Computed values

LDA predicts that a neutral oxygen vacancy defect in rutile-type zirconium(IV) oxide (P4_2/mnm, #136) (calculated in a cell of 24 atoms) has a calculated widest gap near the Fermi level of 2.522 eV and a calculated gap between filled and empty levels of 0.494 eV. As measured, undoped ZrO2 (phase not stated) has a band gap of 5.8 eV.

HSE06 predicts that dialuminum trisulfide (I4_1md, #109) has a calculated widest gap near the Fermi level of 4.228 eV and a calculated gap between filled and empty levels of 4.228 eV. In experiments on Al2S3 (wurtzite), the band gap is 4.1 eV (298 K).

HISS predicts that 2H-SiC (P63mc) has a calculated widest gap near the Fermi level of 3.659 eV and a calculated gap between filled and empty levels of 3.659 eV. As measured, it has a band gap of 3.2 eV (2H).

HSE06 predicts that a neutral interstitial hydrogen atom in K2Mn3S4 (P2/c, #13) (calculated in a cell of 36 atoms) (remark: not the ground state) has a calculated widest gap near the Fermi level of 1.671 eV, a calculated gap between filled and empty levels of 1.671 eV, a net spin moment of the cell of 59 μB and a largest spin moment on one atom of 4.469 μB.

HSE06 gives Pt substituting for Mg in MgGeP2 (I-42d) (1 in 8) (remark: doubtful) a calculated widest gap near the Fermi level of 0.798 eV. In experiments on undoped MgGeP2 (sphalerite, F-43m), the band gap is 2.0 eV.

GGA-PBEsol predicts that S substituting for O (site 1 of 4) in La3GaO6 (Cmc21) (1 in 24) has a calculated widest gap near the Fermi level of 3.599 eV and a calculated gap between filled and empty levels of 3.599 eV.

DD-RSH-CAM predicts that an iridium dopant on a tin site in LiNbO3-type zinc tin trioxide (R3c, #161) (1 in every 8 substituted) has a calculated widest gap near the Fermi level of 3.451 eV, a calculated gap between filled and empty levels of 3.451 eV, a net spin moment of the cell of 1 μB and a largest spin moment on one atom of 0.682 μB. In experiments on undoped ZnSnO3 (R3c), the band gap is 3.4 eV.

r2SCAN+rVV10 predicts that a neutral interstitial lithium atom in Sn3Br2I4 (P-3m1, #164) (calculated in a cell of 36 atoms) has a calculated widest gap near the Fermi level of 1.924 eV and a calculated gap between filled and empty levels of 0.000 eV.

r2SCAN+rVV10 predicts that the neutral boron self-interstitial in r-boron nitride (calculated in a cell of 50 atoms) has a calculated widest gap near the Fermi level of 1.123 eV and a calculated gap between filled and empty levels of 0.968 eV. In experiments on undoped BN (3-layer polytype, R3m), the optical gap is 5.95 eV (8 K, micro-photoluminescence).

GW (G0W0 from r2SCAN) gives a neutral lithium-on-tellurium antisite in Li3HTeO4 (P2_1/m, #11) (calculated in a cell of 36 atoms) (remark: doubtful) a calculated widest gap near the Fermi level of 3.699 eV.

TM gives a neutral Se-on-Te antisite (site 2 of 3) in Pb4SeTe3 (Pm) (32-atom cell) a calculated widest gap near the Fermi level of 0.383 eV and a calculated gap between filled and empty levels of 0.383 eV.

GGA-PBEsol gives a neutral zinc-on-magnesium antisite (site 2 of 2) in Mg3ZnO4 (C2/c, #15) (calculated in a cell of 32 atoms) a calculated widest gap near the Fermi level of 2.857 eV and a calculated gap between filled and empty levels of 2.857 eV.

HSE06 gives a neutral oxygen vacancy defect (next to 2 Ge and 1 Zr) in ZrTiGe2O8 (P2, #3) (calculated in a cell of 24 atoms) a calculated widest gap near the Fermi level of 3.148 eV and a calculated gap between filled and empty levels of 3.148 eV.

DD-r2SCANH predicts that Rb2AgPS4 (P-1, #2) has a calculated widest gap near the Fermi level of 4.499 eV and a calculated gap between filled and empty levels of 4.499 eV. In the lab, it shows a band gap of 2.6 eV (298 K, diffuse reflectance).

HSE06 gives Sr3ScRhO6 (R-3c, #167) a calculated widest gap near the Fermi level of 4.251 eV and a calculated gap between filled and empty levels of 4.251 eV.

MGGAC gives a bismuth dopant on a silicon site in beta-cristobalite silicon(IV) oxide (I-42d, #122) (Bi doping level: 25%) a calculated widest gap near the Fermi level of 4.072 eV and a calculated gap between filled and empty levels of 1.030 eV. Experiment gives undoped SiO2 (phase not stated) a band gap of 9.0 eV (indirect).

PBEsol0 gives kesterite copper zinc tin sulphide a calculated widest gap near the Fermi level of 2.107 eV and a calculated gap between filled and empty levels of 2.107 eV.

HSE06 predicts that stibnite diantimony trisulfide (Pnma, #62) has a calculated widest gap near the Fermi level of 1.829 eV and a calculated gap between filled and empty levels of 1.829 eV. When it is measured, the band gap is 1.7 eV (antimonite).

HSE06 predicts that a chlorine dopant on an oxygen site (site 4 of 4) in SrTiP2O8 (C2/c, #15) (Cl doping level: 6.25%) has a calculated widest gap near the Fermi level of 2.026 eV, a calculated gap between filled and empty levels of 1.788 eV, a net spin moment of the cell of 1 μB and a largest spin moment on one atom of 0.768 μB. In the lab, undoped SrTiP2O8 (phase not stated) shows an optical gap of 3.6 eV (UV absorption edge, UV-Vis absorption).

HSE06 predicts that a zirconium dopant on a zinc site in LiNbO3-type zinc metagermanate (R3c, #161) (1 in every 8 substituted) has a calculated widest gap near the Fermi level of 3.306 eV and a calculated gap between filled and empty levels of 3.306 eV.

optB88-vdW gives orthorhombic zinc germanium dinitride (Pna2_1, #33) a calculated widest gap near the Fermi level of 1.899 eV and a calculated gap between filled and empty levels of 1.899 eV. In the lab, ZnGeN2 (Pna21) shows a band gap of 3.4 eV (direct).

HISS gives an arsenic dopant on a phosphorus site in a sheet of NaAlP2Se6 (As doping level: 25%) a calculated widest gap near the Fermi level of 3.449 eV and a calculated gap between filled and empty levels of 3.449 eV.

HSE06 predicts that CdZn7S6Se2 (P1, #1) has a calculated widest gap near the Fermi level of 2.688 eV and a calculated gap between filled and empty levels of 2.688 eV.

HISS predicts that a neutral Si-on-Bi antisite in a sheet of SiBiTe3 (30-atom cell) has a calculated widest gap near the Fermi level of 0.939 eV and a largest spin moment on one atom of 0.178 μB.